Calculated properties

PBEsol run on rhombohedral In₅Ga₂PAs₆ [R3m, No. 160], (0001) plane strained biaxially by +0.75% finished: volume = 27 Å³ per atom
r2SCAN run on orthorhombic NiSi [Pmmn, No. 59] finished: volume = 11 Å³ per atom; vs expt.: NiSi (Pnma): volume 12.09 Å³/atom (diffraction)
PBE run on cubic In₄P₃N [P4̄3m, No. 215], (001) plane strained biaxially by +0.8% finished: volume = 24 Å³ per atom
LDA run on marcasite-type RuP₂ [Pnnm, No. 58], uniaxial strain ∥ [100]: +3%, transverse dimensions constant finished: hole mass (harmonic mean over directions) = 0.248 m_e, energy relative to the unstrained cell = 16.16 meV/atom, uniaxial stress, positive in tension = 11.93 GPa
PET-OMat-S (machine-learned potential) run on rock-salt InN [Fm-3m] finished: bulk modulus = 150 GPa; vs expt.: bulk modulus 163 GPa (rock-salt, high-pressure phase, zero-pressure value, energy-dispersive XRD)
r2SCAN run on TiSnTaS6, sheet, +3.6% biaxial strain in its plane (remark: doubtful) finished: work function = 6.0 eV
PET-MAD-S 1.6 (machine-learned potential) run on Si₃H, 2D sheet, strained -2% along both in-plane axes (remark: without LO-TO splitting) finished: highest zone-center phonon = 2162 cm⁻¹
PBEsol run on hexagonal IrRh₂Co₉ [P6̄2m, No. 189], +2.25% (0001) biaxial strain, out-of-plane dimension fixed (remark: doubtful: the average over energy may be far from the value at the Fermi level itself, and can even change the other way) finished: density of states within about 0.4 eV of the Fermi level = 1.179 states/eV per atom